RuNi2Cu intermetallic [P-6m2], +0.5% biaxial strain in the (11-20) plane
functional: PET-OMat-S (machine-learned potential)
remark: without LO-TO splitting
maximum zone-center phonon frequency (no LO-TO splitting): 269 1/cm

lead mercury zinc sulfide (Pb3Hg2ZnS6) [P3m1]
functional: PET-OMAD-S (machine-learned potential)
remark: without LO-TO splitting
maximum zone-center phonon frequency (no LO-TO splitting): 303 1/cm

HfSnSe2Te2 [P-3m1], -3.6% uniaxial strain along [0001], other dimensions held
functional: rVV10
remark: without LO-TO splitting
maximum zone-center phonon frequency (no LO-TO splitting): 224 1/cm

W3Al4 [I4/mmm], on the lattice of W3Si4
functional: DFT (PBEsol)
remark: without LO-TO splitting
maximum zone-center phonon frequency (no LO-TO splitting): 417 1/cm

Mo2RhCo intermetallic [Pmmm], +1.2% uniaxial strain along [001]
functional: PET-MAD-S 1.6 (machine-learned potential)
remark: without LO-TO splitting
maximum zone-center phonon frequency (no LO-TO splitting): 238 1/cm

SnPbGe2Te6 [P312], +0.5% biaxial strain in the (0001) plane
functional: r²SCAN+rVV10
remark: without LO-TO splitting
maximum zone-center phonon frequency (no LO-TO splitting): 272 1/cm

zinc tungsten nitride (ZnWN2) [P63/mmc]
functional: SevenNet-l3i5 (machine-learned potential)
remark: without LO-TO splitting
maximum zone-center phonon frequency (no LO-TO splitting): 676 1/cm

1T-PdSe2 [P-3m1]
functional: vdW-DF-C09
remark: without LO-TO splitting
maximum zone-center phonon frequency (no LO-TO splitting): 228 1/cm
measured: PdSe2 (orthorhombic puckered pentagonal layered, Pbca): highest zone-centre phonon 271.5 cm⁻¹ (300 K, Raman)

SiC [Cmmm], at 3 GPa
functional: rev-vdW-DF2
remark: doubtful: the k-mesh, or the interpolation on it, may be too coarse; without LO-TO splitting
maximum zone-center phonon frequency (no LO-TO splitting): 1428 1/cm
measured: SiC (3-layer polytype, F-43m) at ambient pressure: highest zone-centre phonon 795 cm⁻¹ (Raman)

TiTaW4 intermetallic [Cmmm]
functional: EAM (force field)
remark: without LO-TO splitting
maximum zone-center phonon frequency (no LO-TO splitting): 273 1/cm

palladium platinum telluride (PdPtTe2) [Pmmm]
functional: PET-OMat-S (machine-learned potential)
remark: without LO-TO splitting
maximum zone-center phonon frequency (no LO-TO splitting): 212 1/cm

tantalum tungsten nitride (Ta5WN6) [P-6]
functional: DFT (PBEsol)
remark: without LO-TO splitting
maximum zone-center phonon frequency (no LO-TO splitting): 685 1/cm

HfAg5 intermetallic [P4/mmm], +2% biaxial strain in the (001) plane, other dimensions held
functional: MACE-MPA-0 (machine-learned potential)
remark: without LO-TO splitting
maximum zone-center phonon frequency (no LO-TO splitting): 131 1/cm

ZrGaAl2 intermetallic [I4/mmm], at 5 GPa
functional: MACE-MPA-0 (machine-learned potential)
remark: without LO-TO splitting
maximum zone-center phonon frequency (no LO-TO splitting): 306 1/cm

La2InGa3Al4 intermetallic [Amm2]
functional: MACE-MPA-0 (machine-learned potential)
remark: without LO-TO splitting
maximum zone-center phonon frequency (no LO-TO splitting): 292 1/cm

Zn3Ag intermetallic [Cmmm], on the lattice of Cd3Ag
functional: DFT (PBEsol)
remark: without LO-TO splitting
maximum zone-center phonon frequency (no LO-TO splitting): 80 1/cm

Pb2SeTe [P4/nmm], +1.6% biaxial strain in the (001) plane
functional: DFT (PBEsol)
remark: without LO-TO splitting
maximum zone-center phonon frequency (no LO-TO splitting): 124 1/cm

HfZrHgIn intermetallic [I4/mmm], at 15 GPa
functional: hybrid DFT (HSE06)
remark: without LO-TO splitting
maximum zone-center phonon frequency (no LO-TO splitting): 242 1/cm

Mo2SSe2Te [R3m], -1.2% biaxial strain in the (0001) plane
functional: rVV10
remark: without LO-TO splitting
maximum zone-center phonon frequency (no LO-TO splitting): 406 1/cm

tantalum titanium carbide (Ta2TiC3) [I4/mmm]
functional: DFT (PBEsol)
remark: without LO-TO splitting
maximum zone-center phonon frequency (no LO-TO splitting): 717 1/cm

In4Se5S [Cm], -1.2% uniaxial strain along [010]
functional: rVV10
remark: without LO-TO splitting
maximum zone-center phonon frequency (no LO-TO splitting): 263 1/cm

GeTe3 [P4/mmm]
functional: DFT (r2SCAN)
remark: without LO-TO splitting
maximum zone-center phonon frequency (no LO-TO splitting): 158 1/cm

CaPt2Zn3 intermetallic [P6/mmm]
functional: hybrid DFT (HSE06)
remark: without LO-TO splitting
maximum zone-center phonon frequency (no LO-TO splitting): 244 1/cm

alpha-Bi2SeO5 [Aem2], +1.6% uniaxial strain along [001], other dimensions held
functional: r²SCAN+D3(BJ)
remark: without LO-TO splitting
maximum zone-center phonon frequency (no LO-TO splitting): 816 1/cm

niobium nitride (NbN) [Pm-3m], on the lattice of NbO
functional: hybrid DFT (HSE06)
remark: without LO-TO splitting
maximum zone-center phonon frequency (no LO-TO splitting): 550 1/cm

cobalt silver telluride (CoAgTe4) [P2/m], at 1.5 GPa
functional: SevenNet-l3i5 (machine-learned potential)
remark: without LO-TO splitting
maximum zone-center phonon frequency (no LO-TO splitting): 232 1/cm

scandium indium lead bromide (ScInPbBr6) [P312]
functional: DFT (r2SCAN)
remark: without LO-TO splitting
maximum zone-center phonon frequency (no LO-TO splitting): 221 1/cm

In5GaAs3PSb2 [P1], -2.4% biaxial strain in the (010) plane
functional: DFT (r2SCAN)
remark: without LO-TO splitting
maximum zone-center phonon frequency (no LO-TO splitting): 314 1/cm

MgTiAg4 intermetallic [Cmmm]
functional: PET-OMAD-S (machine-learned potential)
remark: without LO-TO splitting
maximum zone-center phonon frequency (no LO-TO splitting): 253 1/cm

SrPdSb [P-6m2]
functional: MACE-MPA-0 (machine-learned potential)
remark: without LO-TO splitting
maximum zone-center phonon frequency (no LO-TO splitting): 162 1/cm

Ta2NbV3Mn6 intermetallic [Cmmm], +3% biaxial strain in the (010) plane, other dimensions held
functional: DFT (PBEsol)
remark: without LO-TO splitting
maximum zone-center phonon frequency (no LO-TO splitting): 313 1/cm

Ta2MoIr intermetallic [Fm-3m], on the lattice of Ta2NbIr
functional: rVV10
remark: without LO-TO splitting
maximum zone-center phonon frequency (no LO-TO splitting): 215 1/cm